Simulation summary

When PbHgS2 [P4/mmm] is calculated with PBEsol, the DOS within ~0.2 eV of EF is 0.227 states/eV per atom, the Fermi velocity averaged over the Fermi surface is 7.202 10⁵ m/s, the shear modulus (VRH average) is 25.11 GPa, the E_VRH is 66.88 GPa, the elastic stiffness coefficient c11 is 98.43 GPa and the elastic stiffness coefficient c12 is 60.81 GPa.

In the lab, unstrained Ba2SnO4 (I4/mmm) shows a volume of 16.17 Å³/atom (diffraction). When K2NiF4-type dibarium stannate (under biaxial strain of +3% in the (110) plane) is calculated with rigid-ion Morse (force field), the mean atomic volume is 17.1 Å³/atom.

When SnNi2Nb8Si [P422] (under biaxial strain of +2.25% in the (110) plane) is calculated with PBEsol, the calculated band gap is 0.00 eV.

When Ag3Pt [Pm-3m] is calculated with PBE (remark: without LO-TO splitting), the highest phonon wavenumber at q = 0 (without LO–TO splitting) is 172 1/cm.

We ran rev-vdW-DF2 on WSTe [Pm] and found that its d_avg (W site to first-shell neighbours) is 2.545 angstrom.

We ran HSE06@PBE on AgInClBr [Amm2] (-1% uniaxial strain along [100]) and found that its calculated band gap is 1.78 eV.

We ran PET-OMat-S (machine-learned potential) on Ga7P3Sb4 [R3m] and found that its mean atomic volume is 26.0 Å³/atom.

Experiment gives FeSb2 (Pnnm) a volume of 20.32 Å³/atom (diffraction). We ran PBEsol on iron diantimonide (FeSb2) [Pnnm] and found that its mean atomic volume is 19.3 Å³/atom.

When Cu2YGe2 [I4/mmm] is calculated with LDA, the mean atomic volume is 15.9 Å³/atom.

When cubic Laves phase Zn2Zr is calculated with MACE-MPA-0 (machine-learned potential), the shear modulus (VRH average) is 50.87 GPa, the E_VRH is 129.8 GPa, the elastic stiffness coefficient c11 is 169.3 GPa, the elastic stiffness coefficient c12 is 60.34 GPa, the elastic stiffness coefficient c44 is 48.59 GPa and the ν (Hill average) is 0.276.

We ran rev-vdW-DF2 on HfSnO3 [R-3] (under biaxial strain of +1.5% in the (0001) plane) and found that its me* is 0.99 m₀.

We ran PET-OMat-S (machine-learned potential) on HfSi3C2Ge2 [Pm] and found that its mean atomic volume is 15.2 Å³/atom.

In experiments on unstrained SiC (4H, P63mc), the hole mass is 1 m_e (density-of-states). When carborundum (SiC) [P3m1] (+3% (10-10) biaxial strain, out-of-plane dimension fixed) is calculated with PBE+D3(BJ), the reciprocal of the direction-averaged inverse hole effective mass is 0.573 m₀.

When MnNb2B2 [P4/mbm] (spin-paired calculation) is calculated with PBEsol, the cell length a is 5.802 angstrom, the cell length c is 3.271 angstrom, the density is 7.913 g cm⁻³ and the average nearest-neighbor distance ⟨dNN⟩ is 2.153 angstrom.

We ran PBEsol on Ni7Al2Ge2 [P-6m2] (-1.5% biaxial strain in the (0001) plane) and found that its mean atomic volume is 11.7 Å³/atom.

When ordered Sn0.25Si0.25Ge0.5 [P31m] (under biaxial strain of -1.5% in the (0001) plane) is calculated with GFN1-xTB (tight binding), the total energy per atom referenced to zero strain is 4.394 meV/atom and the average in-plane stress (tensile positive) is -1.778 GPa.